At the MACE-MPA-0 (machine-learned potential) level, K3OI [Pm-3m] shows a bulk modulus of 18 GPa. At the PET-OMAD-S (machine-learned potential) level, tetragonal AsTa [I4₁md] shows a bulk modulus of 179 GPa. At the GGA-PBEsol level, Na [P63/mmc] shows a bulk modulus of 9 GPa. Experimentally, Na (Im-3m) has a bulk modulus of 6.3 GPa (299 K, direct isothermal compression). According to GGA-PBEsol, trigonal Al₂CuRh [P3m1] has a bulk modulus of 136 GPa. At the GGA-PBEsol level, tetragonal GeO₂ (+1% biaxial strain in the (001) plane) shows a bulk modulus of 209 GPa. When unstrained GeO2 (rutile type, P42/mnm) is measured, the bulk modulus is 250 GPa. According to PET-OMAD-S (machine-learned potential), cubic PbSe₄Sr₃ [Pm-3m] has a bulk modulus of 44 GPa. According to GGA-PBEsol, zinc-blende HgSe has a bulk modulus of 51 GPa. Measurements on it find a bulk modulus of 50 GPa. According to GGA-PBEsol, wurtzite InN [P6₃mc] has a bulk modulus of 135 GPa. In the lab, it shows a bulk modulus of 126 GPa (wurtzite).